First-principles data

compound  symmetry  system  measured  functional  remark  result
Zn3Cd5Se6Te2  R3m, No. 160  -  -  hybrid DFT (HSE06)  -  calculated widest gap near the Fermi level 0.626 eV; calculated gap between filled and empty levels 0.626 eV
Nb3Sb2Te5  I-43m, No. 217  -  -  DD-RSH-CAM  -  calculated widest gap near the Fermi level 1.133 eV; calculated gap between filled and empty levels 1.133 eV
InCdCsP2  C2/m, No. 12  silicon dopant on a phosphorus site (3-fold site), substitution level 1/12  -  hybrid DFT (HSE06)  -  calculated widest gap near the Fermi level 1.191 eV; calculated gap between filled and empty levels 0.000 eV
SnCd2Pb2S5  R-3m, No. 166  -  -  DFT (LDA)  doubtful: the cells may differ in a second way, such as a distortion that only some of them made, so their differences needn't come from the stated change  calculated widest gap near the Fermi level 0.333 eV
ε-indium monoselenide  P-6m2, No. 187  -  band gap = 1.31 eV (4 K, near-band-edge photoluminescence peak)  HSE12  -  calculated widest gap near the Fermi level 1.414 eV; calculated gap between filled and empty levels 1.414 eV
BiLi2CsBr6  R-3, No. 148  palladium dopant on a lithium site, substitution level 1/6  -  DD-r²SCANH  doubtful  calculated widest gap near the Fermi level 4.361 eV
TaScMg2O6  R3, No. 146  -  -  AM05  -  calculated widest gap near the Fermi level 4.363 eV; calculated gap between filled and empty levels 4.363 eV
InGaAl3Sb5  R3m  Sn substituting for Sb (site 3 of 5), 1 in 20  -  hybrid DFT (HSE06)  -  calculated widest gap near the Fermi level 0.772 eV; calculated gap between filled and empty levels 0.000 eV